Relaxed structures from a DFT study of interstitial Au in C (Fd-3m)

They can include metastable forms and reference structures, such as a clean host or a free molecule. Learned potentials proposed many of the starting structures, and made any amorphous part.

A periodic cell (AuC128, charge -1, net moment 2 μB), relaxed in r2SCAN with forces of up to 0.93 eV/Å left:
129
Lattice="7.1195 -7.1195 0 7.1195 0 7.1195 0 -7.1195 7.1195" pbc="T T T"
C 6.719 -5.772 1.351
C 4.909 -3.987 1.365
C 3.114 -2.181 1.369
C 5.73 -6.726 2.229
C 4.014 -4.88 2.249
C 8.094 -7.734 2.26
C 2.208 -3.104 2.257
C 7.273 -8.76 2.405
C 6.308 -7.885 3.088
C 4.899 -5.776 3.138
C 3.126 -3.985 3.134
C 6.705 -3.97 3.13
C 4.914 -2.198 3.131
C 3.163 -0.392 3.11
C 1.28 -2.337 3.212
Au 7.548 -6.68 3.78
C 9.373 -8.479 4.047
C 4.011 -6.66 4.029
C 2.237 -4.877 4.026
C 5.778 -4.845 4.042
C 4.021 -3.091 4.02
C 7.554 -10.291 4.089
C 5.631 -8.547 4.098
C 4.873 -7.56 4.943
C 3.135 -5.759 4.905
C 10.258 -5.76 4.909
C 1.343 -4.008 4.937
C 4.899 -3.959 4.898
C 8.477 -3.968 4.914
C 3.154 -2.223 4.902
C 6.696 -2.195 4.915
C 4.919 -0.421 4.917
C 6.656 -9.366 4.954
C 8.619 -7.714 5.075
C 6.581 -5.639 5.05
C 7.584 -11.988 5.804
C 5.785 -10.236 5.837
C 9.362 -10.214 5.799
C 7.587 -8.465 5.832
C 4.01 -8.426 5.817
C 11.145 -8.434 5.8
C 9.377 -6.674 5.821
C 2.251 -6.638 5.789
C 5.782 -6.633 5.826
C 4.026 -4.862 5.792
C 7.563 -4.842 5.831
C 5.803 -3.082 5.8
C 6.689 -11.111 6.709
C 4.901 -9.326 6.712
C 8.461 -9.338 6.707
C 3.163 -7.529 6.671
C 6.694 -7.541 6.694
C 10.265 -7.537 6.704
C 4.919 -5.761 6.693
C 8.467 -5.767 6.692
C 12.031 -5.77 6.705
C 1.365 -5.716 6.652
C 3.144 -3.96 6.672
C 6.706 -3.961 6.706
C 10.244 -3.984 6.705
C 4.917 -2.194 6.684
C 8.47 -2.178 6.712
C 6.714 -0.419 6.704
C 7.625 -13.702 7.519
C 9.393 -11.945 7.548
C 2.287 -8.384 7.549
C 5.802 -12.004 7.6
C 4.006 -10.211 7.603
C 7.586 -10.201 7.576
C 11.145 -10.202 7.576
C 5.803 -8.43 7.585
C 9.356 -8.432 7.582
C 12.915 -8.443 7.585
C 7.58 -6.654 7.583
C 11.129 -6.664 7.581
C 4.064 -6.621 7.558
C 5.809 -4.868 7.581
C 9.351 -4.879 7.586
C 7.57 -3.097 7.591
C 1.583 -7.293 8.3
C 8.479 -11.05 8.43
C 11.987 -7.555 8.446
C 3.265 -5.671 8.409
C 6.693 -9.318 8.472
C 10.243 -9.316 8.468
C 4.923 -7.535 8.466
C 8.469 -7.542 8.473
C 6.694 -5.766 8.473
C 10.245 -5.767 8.474
C 4.916 -3.988 8.472
C 8.462 -3.991 8.476
C 6.62 -2.31 8.456
C 9.564 -13.583 9.248
C 11.188 -11.953 9.35
C 7.638 -11.924 9.315
C 12.867 -10.274 9.364
C 5.804 -10.209 9.365
C 9.366 -10.19 9.356
C 4.027 -8.42 9.363
C 7.579 -8.429 9.364
C 11.109 -8.449 9.365
C 5.806 -6.652 9.363
C 9.355 -6.655 9.365
C 7.573 -4.885 9.369
C 8.748 -12.615 10.057
C 10.291 -11.058 10.264
C 11.945 -9.394 10.288
C 8.472 -9.314 10.253
C 6.693 -7.541 10.254
C 10.24 -7.546 10.255
C 4.921 -5.761 10.254
C 8.469 -5.767 10.255
C 6.67 -4.023 10.272
C 11.151 -13.769 11.144
C 9.432 -11.914 11.118
C 7.585 -10.203 11.145
C 5.803 -8.429 11.144
C 9.354 -8.431 11.149
C 7.579 -6.655 11.147
C 12.911 -12.012 11.157
C 11.113 -10.228 11.158
C 12.019 -11.117 12.05
C 10.238 -9.323 12.049
C 8.474 -7.538 12.035
C 6.692 -5.769 12.043
C 12.925 -13.777 12.935
C 11.136 -12.002 12.935
C 9.35 -10.203 12.939
C 7.584 -8.425 12.929

A periodic cell (AuC128, charge +2, net moment 1 μB), relaxed in r2SCAN with forces of up to 0.72 eV/Å left:
129
Lattice="7.1195 -7.1195 0 7.1195 0 7.1195 0 -7.1195 7.1195" pbc="T T T"
C 1.547 -0.333 1.324
C 6.698 -5.769 1.355
C 4.925 -3.978 1.357
C 3.175 -2.197 1.354
C 6.898 -8.555 2.118
C 5.643 -6.606 2.182
C 4.01 -4.856 2.243
C 2.295 -3.096 2.25
C 8.116 -8.19 2.447
C 6.125 -7.767 2.927
C 4.865 -5.733 3.137
C 3.154 -3.982 3.136
C 6.707 -3.974 3.142
C 4.944 -2.2 3.138
C 3.227 -0.401 3.148
C 1.53 -2.216 3.2
Au 7.5 -6.817 3.839
C 7.598 -10.185 4.011
C 3.991 -6.644 4.029
C 2.244 -4.862 4.022
C 5.777 -4.841 4.035
C 4.054 -3.096 4.028
C 5.631 -8.498 4.07
C 9.515 -8.472 4.099
C 6.691 -9.318 4.904
C 4.86 -7.538 4.94
C 3.123 -5.753 4.917
C 10.284 -5.756 4.917
C 1.362 -3.972 4.912
C 4.911 -3.967 4.914
C 8.471 -3.973 4.919
C 3.216 -2.23 4.945
C 6.704 -2.196 4.92
C 4.945 -0.415 4.924
C 6.586 -5.64 5.038
C 8.688 -7.682 5.073
C 7.591 -11.983 5.805
C 5.807 -10.21 5.805
C 9.378 -10.214 5.807
C 4.009 -8.43 5.817
C 7.604 -8.443 5.828
C 11.164 -8.429 5.809
C 2.246 -6.647 5.807
C 5.775 -6.638 5.831
C 9.398 -6.644 5.828
C 4.022 -4.869 5.802
C 7.568 -4.844 5.83
C 5.806 -3.086 5.801
C 6.701 -11.099 6.693
C 4.924 -9.315 6.694
C 8.478 -9.338 6.706
C 3.157 -7.535 6.687
C 6.705 -7.53 6.698
C 10.265 -7.542 6.704
C 1.365 -5.754 6.695
C 4.911 -5.76 6.703
C 8.472 -5.755 6.7
C 12.036 -5.756 6.696
C 3.135 -3.982 6.686
C 6.701 -3.971 6.703
C 10.257 -3.973 6.701
C 4.893 -2.207 6.67
C 8.472 -2.182 6.714
C 6.702 -0.424 6.703
C 12.836 -8.415 7.521
C 7.611 -13.773 7.602
C 5.809 -11.988 7.584
C 9.381 -11.98 7.574
C 4.042 -10.207 7.584
C 7.589 -10.209 7.58
C 11.126 -10.215 7.577
C 2.3 -8.417 7.571
C 5.82 -8.429 7.582
C 9.353 -8.43 7.583
C 4.056 -6.642 7.574
C 7.587 -6.644 7.587
C 11.101 -6.631 7.561
C 5.804 -4.875 7.585
C 9.355 -4.854 7.588
C 7.572 -3.093 7.586
C 11.928 -7.529 8.409
C 3.223 -5.721 8.438
C 6.517 -2.346 8.363
C 8.479 -11.082 8.45
C 6.705 -9.319 8.473
C 10.226 -9.326 8.464
C 4.944 -7.533 8.471
C 8.471 -7.536 8.475
C 6.703 -5.754 8.475
C 10.235 -5.746 8.473
C 4.887 -4.01 8.466
C 8.473 -3.963 8.489
C 9.527 -13.681 9.31
C 7.608 -11.961 9.346
C 11.165 -11.984 9.36
C 12.826 -10.286 9.368
C 5.819 -10.21 9.363
C 9.353 -10.207 9.36
C 4.07 -8.425 9.365
C 7.586 -8.427 9.365
C 11.077 -8.442 9.35
C 5.824 -6.644 9.366
C 9.349 -6.641 9.364
C 7.585 -4.862 9.366
C 8.7 -12.712 10.103
C 10.265 -11.087 10.248
C 6.694 -3.975 10.246
C 11.921 -9.389 10.261
C 8.471 -9.316 10.256
C 6.707 -7.535 10.258
C 10.226 -7.537 10.255
C 8.472 -5.751 10.257
C 4.944 -5.749 10.257
C 9.4 -11.963 11.15
C 7.587 -10.204 11.149
C 5.824 -8.426 11.148
C 7.588 -6.643 11.149
C 11.192 -13.756 11.156
C 12.936 -11.981 11.152
C 11.098 -10.234 11.162
C 9.349 -8.428 11.151
C 12.034 -11.099 12.037
C 10.232 -9.321 12.047
C 8.473 -7.534 12.041
C 6.706 -5.752 12.04
C 12.937 -13.76 12.933
C 11.151 -11.982 12.931
C 9.354 -10.205 12.94
C 7.586 -8.425 12.934

A periodic cell (AuC128, charge +2, net moment 1 μB), relaxed in HSE06 with forces of up to 0.20 eV/Å left:
129
Lattice="7.1195 -7.1195 0 7.1195 0 7.1195 0 -7.1195 7.1195" pbc="T T T"
C 1.542 -0.331 1.323
C 6.698 -5.768 1.356
C 4.925 -3.978 1.358
C 3.173 -2.196 1.355
C 6.895 -8.562 2.11
C 5.643 -6.606 2.181
C 4.01 -4.856 2.243
C 2.294 -3.096 2.25
C 8.113 -8.184 2.455
C 6.127 -7.765 2.925
C 4.864 -5.733 3.138
C 3.154 -3.981 3.137
C 6.706 -3.974 3.142
C 4.943 -2.2 3.138
C 3.224 -0.401 3.147
C 1.528 -2.216 3.202
Au 7.508 -6.821 3.837
C 7.599 -10.184 4.011
C 3.992 -6.643 4.029
C 2.244 -4.862 4.023
C 5.777 -4.841 4.035
C 4.052 -3.095 4.027
C 5.632 -8.499 4.071
C 9.514 -8.469 4.097
C 6.691 -9.317 4.904
C 4.861 -7.536 4.94
C 3.123 -5.752 4.917
C 10.285 -5.756 4.918
C 1.361 -3.971 4.912
C 4.91 -3.967 4.914
C 8.472 -3.973 4.92
C 3.215 -2.229 4.946
C 6.703 -2.197 4.92
C 4.945 -0.415 4.924
C 6.589 -5.644 5.033
C 8.687 -7.677 5.071
C 7.59 -11.982 5.805
C 5.807 -10.209 5.805
C 9.377 -10.213 5.806
C 4.009 -8.429 5.816
C 7.603 -8.442 5.826
C 11.165 -8.428 5.81
C 2.245 -6.647 5.807
C 5.776 -6.638 5.831
C 9.4 -6.641 5.83
C 4.022 -4.869 5.802
C 7.569 -4.846 5.828
C 5.806 -3.087 5.801
C 6.701 -11.098 6.693
C 4.924 -9.315 6.694
C 8.478 -9.337 6.706
C 3.155 -7.534 6.687
C 6.705 -7.53 6.698
C 10.265 -7.542 6.704
C 1.363 -5.753 6.695
C 4.91 -5.76 6.704
C 8.472 -5.753 6.7
C 12.037 -5.755 6.696
C 3.134 -3.982 6.686
C 6.701 -3.974 6.701
C 10.257 -3.973 6.701
C 4.893 -2.207 6.67
C 8.473 -2.183 6.712
C 6.702 -0.424 6.703
C 12.838 -8.415 7.522
C 7.608 -13.771 7.601
C 5.809 -11.988 7.585
C 9.38 -11.981 7.575
C 4.042 -10.207 7.585
C 7.588 -10.209 7.581
C 11.126 -10.216 7.577
C 2.298 -8.417 7.572
C 5.819 -8.428 7.582
C 9.353 -8.429 7.584
C 4.054 -6.643 7.575
C 7.587 -6.644 7.586
C 11.102 -6.631 7.562
C 5.804 -4.874 7.585
C 9.356 -4.855 7.588
C 7.576 -3.098 7.58
C 11.93 -7.53 8.411
C 3.22 -5.723 8.439
C 6.515 -2.355 8.351
C 8.48 -11.082 8.451
C 6.705 -9.318 8.473
C 10.227 -9.327 8.464
C 4.943 -7.534 8.471
C 8.47 -7.535 8.475
C 6.703 -5.754 8.475
C 10.236 -5.746 8.473
C 4.886 -4.011 8.466
C 8.474 -3.964 8.488
C 9.523 -13.685 9.313
C 7.608 -11.961 9.348
C 11.163 -11.985 9.361
C 12.827 -10.285 9.369
C 5.82 -10.209 9.364
C 9.353 -10.207 9.362
C 4.069 -8.425 9.365
C 7.586 -8.427 9.366
C 11.08 -8.441 9.351
C 5.823 -6.644 9.366
C 9.35 -6.642 9.364
C 7.585 -4.862 9.366
C 8.698 -12.715 10.108
C 10.265 -11.088 10.249
C 6.696 -3.974 10.247
C 11.926 -9.388 10.26
C 8.47 -9.317 10.257
C 6.707 -7.535 10.257
C 10.227 -7.537 10.255
C 8.472 -5.751 10.257
C 4.944 -5.749 10.257
C 7.588 -10.205 11.15
C 5.823 -8.426 11.149
C 7.588 -6.643 11.149
C 11.192 -13.756 11.155
C 9.401 -11.962 11.152
C 12.936 -11.981 11.151
C 11.1 -10.233 11.162
C 9.349 -8.428 11.151
C 12.035 -11.099 12.037
C 10.234 -9.32 12.047
C 8.472 -7.534 12.041
C 6.706 -5.753 12.04
C 12.938 -13.76 12.933
C 11.152 -11.982 12.931
C 9.355 -10.204 12.939
C 7.586 -8.426 12.933

A periodic cell (AuC128, charge +1), relaxed in HSE06 with forces of up to 0.23 eV/Å left:
129
Lattice="7.1195 -7.1195 0 7.1195 0 7.1195 0 -7.1195 7.1195" pbc="T T T"
C 1.555 -0.337 1.342
C 6.701 -5.775 1.366
C 4.927 -3.981 1.359
C 3.177 -2.197 1.355
C 6.885 -8.558 2.127
C 5.646 -6.607 2.2
C 4.008 -4.855 2.246
C 2.296 -3.09 2.254
C 8.119 -8.198 2.454
C 6.125 -7.774 2.934
C 4.859 -5.731 3.138
C 3.152 -3.979 3.135
C 6.708 -3.976 3.142
C 4.946 -2.2 3.138
C 3.232 -0.4 3.148
C 1.548 -2.199 3.208
Au 7.515 -6.822 3.819
C 7.603 -10.172 4.002
C 3.988 -6.643 4.031
C 2.242 -4.86 4.023
C 5.773 -4.841 4.034
C 4.052 -3.094 4.028
C 5.629 -8.491 4.076
C 9.525 -8.473 4.1
C 6.69 -9.313 4.901
C 4.856 -7.538 4.944
C 3.12 -5.752 4.918
C 10.287 -5.753 4.918
C 1.358 -3.967 4.909
C 4.909 -3.967 4.912
C 8.473 -3.974 4.92
C 3.218 -2.225 4.947
C 6.703 -2.198 4.921
C 4.946 -0.416 4.926
C 6.586 -5.649 5.03
C 8.678 -7.676 5.062
C 7.591 -11.983 5.806
C 5.81 -10.209 5.803
C 9.376 -10.212 5.804
C 4.007 -8.428 5.819
C 7.602 -8.442 5.823
C 11.161 -8.431 5.806
C 2.243 -6.648 5.81
C 5.773 -6.637 5.831
C 9.397 -6.64 5.826
C 4.02 -4.869 5.802
C 7.566 -4.847 5.825
C 5.801 -3.087 5.798
C 6.701 -11.1 6.695
C 4.925 -9.315 6.694
C 8.477 -9.335 6.704
C 3.154 -7.536 6.69
C 6.704 -7.529 6.696
C 10.263 -7.54 6.702
C 1.36 -5.759 6.701
C 4.909 -5.761 6.703
C 8.471 -5.751 6.699
C 12.039 -5.758 6.699
C 3.129 -3.984 6.685
C 6.699 -3.972 6.7
C 10.258 -3.972 6.701
C 4.88 -2.205 6.659
C 8.472 -2.182 6.716
C 6.698 -0.436 6.71
C 12.832 -8.448 7.512
C 7.609 -13.786 7.616
C 5.812 -11.993 7.59
C 9.379 -11.984 7.575
C 4.045 -10.208 7.585
C 7.589 -10.209 7.58
C 11.121 -10.217 7.573
C 2.3 -8.416 7.577
C 5.821 -8.428 7.581
C 9.353 -8.428 7.582
C 4.055 -6.643 7.574
C 7.586 -6.642 7.585
C 11.105 -6.635 7.565
C 5.801 -4.874 7.583
C 9.355 -4.852 7.589
C 7.562 -3.088 7.584
C 6.487 -2.34 8.338
C 11.935 -7.539 8.413
C 3.224 -5.724 8.44
C 8.48 -11.082 8.451
C 6.706 -9.318 8.473
C 10.226 -9.327 8.463
C 4.946 -7.533 8.47
C 8.47 -7.534 8.474
C 6.703 -5.751 8.474
C 10.235 -5.745 8.473
C 4.88 -4.015 8.465
C 8.471 -3.955 8.489
C 9.535 -13.684 9.309
C 7.613 -11.962 9.347
C 12.829 -10.283 9.342
C 11.163 -11.985 9.358
C 5.822 -10.211 9.364
C 9.354 -10.206 9.362
C 4.073 -8.425 9.365
C 7.587 -8.426 9.366
C 11.08 -8.442 9.352
C 5.825 -6.642 9.366
C 9.349 -6.64 9.365
C 7.585 -4.857 9.364
C 8.706 -12.716 10.107
C 6.696 -3.964 10.236
C 10.266 -11.087 10.251
C 11.927 -9.387 10.257
C 8.471 -9.317 10.257
C 6.707 -7.534 10.258
C 10.226 -7.537 10.255
C 4.946 -5.747 10.256
C 8.471 -5.748 10.256
C 9.406 -11.959 11.149
C 12.94 -11.975 11.148
C 7.587 -10.206 11.15
C 5.825 -8.426 11.149
C 7.588 -6.642 11.149
C 11.196 -13.754 11.156
C 11.103 -10.231 11.159
C 9.349 -8.428 11.152
C 12.037 -11.097 12.036
C 10.234 -9.32 12.047
C 8.471 -7.535 12.043
C 6.705 -5.752 12.04
C 12.94 -13.764 12.938
C 11.155 -11.982 12.932
C 9.354 -10.204 12.941
C 7.586 -8.427 12.935

A periodic cell (AuC128, net moment 1 μB), relaxed in HSE06 with forces of up to 0.45 eV/Å left:
129
Lattice="7.1195 -7.1195 0 7.1195 0 7.1195 0 -7.1195 7.1195" pbc="T T T"
C 6.712 -5.769 1.361
C 4.914 -3.987 1.367
C 3.131 -2.186 1.363
C 5.711 -6.715 2.231
C 4.013 -4.877 2.249
C 2.219 -3.096 2.248
C 8.042 -7.74 2.258
C 7.207 -8.744 2.372
C 6.276 -7.885 3.089
C 4.893 -5.773 3.142
C 3.128 -3.982 3.134
C 6.709 -3.971 3.133
C 4.922 -2.198 3.132
C 3.18 -0.39 3.117
C 1.32 -2.295 3.2
Au 7.566 -6.696 3.768
C 9.387 -8.461 4.037
C 4.005 -6.659 4.032
C 2.236 -4.873 4.024
C 5.782 -4.848 4.037
C 4.025 -3.09 4.017
C 7.552 -10.26 4.069
C 5.618 -8.554 4.107
C 4.867 -7.558 4.946
C 3.131 -5.757 4.909
C 10.263 -5.757 4.911
C 1.346 -3.996 4.927
C 4.902 -3.962 4.9
C 8.479 -3.968 4.914
C 3.157 -2.218 4.903
C 6.698 -2.196 4.917
C 4.925 -0.421 4.92
C 6.654 -9.359 4.951
C 6.594 -5.655 5.036
C 8.593 -7.681 5.064
C 7.583 -11.987 5.805
C 5.788 -10.236 5.835
C 9.362 -10.208 5.796
C 7.581 -8.463 5.834
C 4.008 -8.43 5.819
C 11.144 -8.431 5.798
C 9.378 -6.663 5.824
C 2.249 -6.641 5.795
C 5.784 -6.639 5.824
C 4.026 -4.863 5.792
C 7.57 -4.848 5.824
C 5.803 -3.086 5.798
C 6.691 -11.111 6.709
C 4.906 -9.325 6.711
C 8.465 -9.334 6.705
C 3.164 -7.531 6.674
C 6.694 -7.54 6.697
C 10.262 -7.541 6.704
C 4.921 -5.761 6.689
C 8.468 -5.764 6.696
C 12.033 -5.77 6.706
C 1.369 -5.724 6.667
C 3.141 -3.963 6.671
C 6.704 -3.969 6.698
C 10.247 -3.983 6.706
C 4.91 -2.199 6.68
C 8.47 -2.183 6.711
C 6.712 -0.424 6.709
C 7.615 -13.713 7.545
C 5.803 -12.003 7.6
C 9.393 -11.95 7.555
C 4.016 -10.214 7.6
C 7.586 -10.201 7.575
C 11.14 -10.205 7.574
C 2.295 -8.399 7.55
C 5.807 -8.431 7.587
C 9.356 -8.432 7.583
C 12.901 -8.446 7.578
C 7.58 -6.653 7.585
C 11.126 -6.661 7.58
C 4.068 -6.627 7.558
C 5.809 -4.87 7.578
C 9.355 -4.876 7.588
C 7.571 -3.104 7.584
C 1.611 -7.317 8.325
C 8.482 -11.053 8.433
C 11.979 -7.559 8.446
C 3.266 -5.677 8.41
C 6.596 -2.326 8.433
C 6.696 -9.319 8.474
C 10.241 -9.32 8.468
C 4.929 -7.535 8.467
C 8.47 -7.541 8.474
C 6.695 -5.763 8.473
C 10.245 -5.766 8.476
C 4.91 -3.995 8.467
C 8.464 -3.989 8.476
C 9.573 -13.593 9.262
C 7.636 -11.924 9.318
C 11.186 -11.957 9.353
C 12.857 -10.279 9.362
C 5.809 -10.21 9.367
C 9.365 -10.193 9.359
C 11.104 -8.451 9.366
C 4.039 -8.421 9.363
C 7.581 -8.429 9.365
C 5.811 -6.651 9.364
C 9.354 -6.654 9.367
C 7.575 -4.881 9.369
C 8.748 -12.625 10.068
C 10.288 -11.063 10.263
C 11.938 -9.398 10.286
C 8.472 -9.314 10.254
C 6.697 -7.54 10.255
C 10.237 -7.546 10.257
C 4.928 -5.758 10.254
C 8.469 -5.765 10.256
C 6.672 -4.012 10.264
C 11.162 -13.765 11.149
C 9.434 -11.915 11.126
C 7.586 -10.203 11.146
C 5.809 -8.428 11.146
C 7.581 -6.653 11.149
C 12.917 -12.006 11.158
C 11.11 -10.232 11.16
C 9.353 -8.432 11.15
C 12.022 -11.116 12.05
C 10.238 -9.323 12.049
C 8.474 -7.538 12.037
C 6.695 -5.767 12.044
C 12.929 -13.776 12.938
C 11.14 -12.001 12.938
C 9.352 -10.205 12.939
C 7.585 -8.426 12.931

A periodic cell (AuC128, charge +4, net moment 1 μB), relaxed in HSE06 with forces of up to 0.54 eV/Å left:
129
Lattice="7.1195 -7.1195 0 7.1195 0 7.1195 0 -7.1195 7.1195" pbc="T T T"
C 1.274 -0.45 1.317
C 6.681 -5.766 1.369
C 4.899 -3.986 1.363
C 3.104 -2.195 1.365
C 7.517 -8.458 2.221
C 5.777 -6.666 2.238
C 4.005 -4.89 2.236
C 2.214 -3.104 2.246
C 6.655 -7.556 3.124
C 4.894 -5.778 3.126
C 8.411 -5.766 3.138
C 3.113 -4.008 3.117
C 6.694 -4.011 3.128
C 4.969 -2.328 3.065
C 1.274 -2.243 3.111
C 2.72 -0.456 3.105
C 7.569 -10.212 4.038
C 9.226 -8.496 4.022
C 5.778 -8.442 4.014
C 4.007 -6.668 4.012
C 7.533 -6.66 4.019
C 2.235 -4.889 4.013
C 5.785 -4.89 4.011
C 4.005 -3.138 3.986
C 4.688 -0.797 4.533
C 6.682 -9.312 4.914
C 4.894 -7.555 4.902
C 8.411 -7.541 4.915
C 3.123 -5.779 4.901
C 6.662 -5.772 4.907
C 1.365 -3.982 4.908
C 4.897 -4.006 4.896
C 8.433 -3.97 4.928
C 3.073 -2.258 4.873
C 6.697 -2.238 4.904
C 10.02 -5.587 5.095
C 11.084 -8.499 5.723
C 5.815 -10.164 5.848
C 9.352 -10.232 5.792
C 4.006 -8.444 5.789
C 7.57 -8.435 5.801
C 2.235 -6.667 5.79
C 5.785 -6.668 5.789
C 9.318 -6.661 5.809
C 4.01 -4.893 5.787
C 7.55 -4.88 5.8
C 5.786 -3.115 5.783
C 7.664 -11.937 5.863
C 6.709 -11.083 6.717
C 4.9 -9.318 6.693
C 8.477 -9.329 6.679
C 3.113 -7.563 6.672
C 6.694 -7.552 6.669
C 10.252 -7.546 6.656
C 1.365 -5.772 6.698
C 4.897 -5.784 6.673
C 8.433 -5.752 6.71
C 3.126 -4.004 6.676
C 6.665 -3.996 6.684
C 4.891 -2.224 6.65
C 8.442 -2.204 6.692
C 6.682 -0.466 6.693
C 12.041 -5.729 6.825
C 10.189 -3.904 6.776
C 5.835 -8.469 7.526
C 4.006 -6.694 7.541
C 7.569 -13.76 7.586
C 5.815 -11.951 7.636
C 9.353 -12.008 7.568
C 4.009 -10.186 7.613
C 7.604 -10.212 7.588
C 11.127 -10.236 7.563
C 12.88 -8.451 7.565
C 2.213 -8.433 7.575
C 9.369 -8.445 7.562
C 7.581 -6.668 7.57
C 11.13 -6.67 7.594
C 5.786 -4.897 7.565
C 9.327 -4.871 7.605
C 7.55 -3.106 7.574
C 4.97 -7.615 8.35
C 3.073 -5.808 8.422
C 6.698 -5.776 8.442
C 8.477 -11.121 8.47
C 6.712 -9.344 8.455
C 10.253 -9.342 8.457
C 8.48 -7.556 8.454
C 12.013 -7.562 8.468
C 10.233 -5.774 8.473
C 4.891 -4.03 8.455
C 8.442 -3.987 8.476
C 6.645 -2.229 8.451
C 5.857 -6.733 9.241
C 9.225 -13.778 9.303
C 11.084 -12.076 9.3
C 5.835 -10.273 9.331
C 12.881 -10.235 9.348
C 4.164 -8.526 9.272
C 7.605 -8.457 9.343
C 7.57 -11.998 9.365
C 9.369 -10.238 9.355
C 11.127 -8.449 9.351
C 9.355 -6.669 9.353
C 7.572 -4.894 9.355
C 4.687 -6.147 9.88
C 8.48 -9.346 10.243
C 12.013 -9.332 10.237
C 6.71 -7.578 10.221
C 10.243 -7.558 10.242
C 8.471 -5.776 10.24
C 6.685 -3.985 10.214
C 10.252 -11.144 10.253
C 4.02 -7.422 10.376
C 9.319 -11.991 11.139
C 7.581 -10.23 11.131
C 11.13 -10.207 11.129
C 5.858 -8.557 11.066
C 9.355 -8.447 11.13
C 7.603 -6.665 11.134
C 13.162 -11.743 11.319
Au 11.875 -13.146 11.769
C 10.233 -9.327 12.025
C 8.471 -7.56 12.023
C 12.041 -10.975 12.071
C 6.846 -5.713 12.088
C 9.327 -10.194 12.929
C 7.572 -8.444 12.905
C 11.039 -11.857 13.064
C 13.16 -13.599 13.176

A periodic cell (AuC128, charge -1, net moment 2 μB), relaxed in HSE06 with forces of up to 0.26 eV/Å left:
129
Lattice="7.1195 -7.1195 0 7.1195 0 7.1195 0 -7.1195 7.1195" pbc="T T T"
C 6.718 -5.772 1.354
C 4.91 -3.987 1.367
C 3.115 -2.18 1.368
C 5.73 -6.725 2.228
C 8.089 -7.729 2.271
C 4.014 -4.881 2.25
C 2.209 -3.103 2.257
C 7.268 -8.766 2.407
C 6.307 -7.884 3.088
C 4.901 -5.777 3.139
C 3.126 -3.985 3.134
C 6.706 -3.971 3.131
C 4.915 -2.197 3.131
C 3.161 -0.392 3.11
C 1.283 -2.331 3.213
Au 7.554 -6.676 3.777
C 9.373 -8.477 4.046
C 4.01 -6.66 4.029
C 2.237 -4.877 4.026
C 5.779 -4.846 4.039
C 4.021 -3.091 4.019
C 7.553 -10.288 4.087
C 5.629 -8.55 4.102
C 4.872 -7.558 4.944
C 3.135 -5.759 4.905
C 10.259 -5.759 4.91
C 1.344 -4.007 4.935
C 4.9 -3.96 4.898
C 8.477 -3.968 4.913
C 3.154 -2.222 4.902
C 6.697 -2.195 4.915
C 4.919 -0.421 4.916
C 6.656 -9.365 4.954
C 6.583 -5.643 5.046
C 8.614 -7.709 5.07
C 7.584 -11.988 5.804
C 5.785 -10.236 5.837
C 9.361 -10.213 5.798
C 7.585 -8.465 5.832
C 4.009 -8.427 5.817
C 11.145 -8.432 5.799
C 9.377 -6.671 5.821
C 2.25 -6.638 5.789
C 5.782 -6.635 5.825
C 4.026 -4.862 5.792
C 7.566 -4.844 5.828
C 5.803 -3.084 5.799
C 6.689 -11.112 6.71
C 4.901 -9.326 6.712
C 8.462 -9.337 6.707
C 3.162 -7.528 6.671
C 6.693 -7.541 6.695
C 10.264 -7.538 6.704
C 4.92 -5.761 6.692
C 8.467 -5.766 6.693
C 12.032 -5.77 6.705
C 1.366 -5.716 6.653
C 3.144 -3.961 6.672
C 6.707 -3.963 6.703
C 10.244 -3.983 6.705
C 4.916 -2.195 6.683
C 8.47 -2.178 6.711
C 6.714 -0.419 6.704
C 7.623 -13.7 7.521
C 9.392 -11.946 7.55
C 2.286 -8.385 7.549
C 5.802 -12.004 7.6
C 4.008 -10.212 7.603
C 7.585 -10.201 7.576
C 11.145 -10.203 7.575
C 5.803 -8.431 7.586
C 9.356 -8.432 7.583
C 12.915 -8.442 7.584
C 7.58 -6.654 7.583
C 11.129 -6.663 7.582
C 4.064 -6.624 7.558
C 5.809 -4.868 7.58
C 9.353 -4.88 7.588
C 7.572 -3.099 7.589
C 1.584 -7.29 8.301
C 8.48 -11.051 8.43
C 11.988 -7.557 8.447
C 3.265 -5.671 8.407
C 6.693 -9.319 8.473
C 10.244 -9.317 8.468
C 4.923 -7.535 8.467
C 8.469 -7.542 8.473
C 6.694 -5.765 8.472
C 10.246 -5.768 8.476
C 4.915 -3.99 8.47
C 8.463 -3.992 8.476
C 6.615 -2.314 8.451
C 9.564 -13.586 9.251
C 7.635 -11.923 9.314
C 11.187 -11.954 9.352
C 12.867 -10.273 9.366
C 5.805 -10.209 9.366
C 9.366 -10.191 9.356
C 4.027 -8.42 9.363
C 7.58 -8.429 9.364
C 11.11 -8.449 9.365
C 5.806 -6.652 9.363
C 9.354 -6.656 9.366
C 7.573 -4.885 9.369
C 8.745 -12.616 10.058
C 10.289 -11.059 10.263
C 11.946 -9.393 10.286
C 8.472 -9.314 10.253
C 6.694 -7.541 10.254
C 10.24 -7.547 10.256
C 4.922 -5.761 10.254
C 8.469 -5.767 10.255
C 6.671 -4.021 10.271
C 11.151 -13.768 11.144
C 9.432 -11.914 11.122
C 7.584 -10.203 11.144
C 5.804 -8.429 11.144
C 9.354 -8.431 11.148
C 7.579 -6.654 11.147
C 12.912 -12.011 11.157
C 11.113 -10.228 11.159
C 10.238 -9.322 12.048
C 8.474 -7.537 12.035
C 6.692 -5.769 12.043
C 12.02 -11.117 12.05
C 12.925 -13.777 12.935
C 11.136 -12.002 12.936
C 9.351 -10.203 12.938
C 7.584 -8.425 12.928
